We ran DFT-r2SCAN on MnPtGe (space group No. 62) and found that its total magnetic moment per atom is 0.00 μB per atom. In the lab, MnPtGe (P-62c) shows a saturation moment per atom of 1.1 μB (powder, 1.8 K, SQUID magnetometry). We ran PBE0 on NaScTi₂O₆ (space group No. 26) and found that its high-frequency relative permittivity is 4.91, its min. optical phonon freq. (Γ point) is 137 cm⁻¹ and its highest phonon frequency at Γ with the non-analytical term correction is 876 cm⁻¹.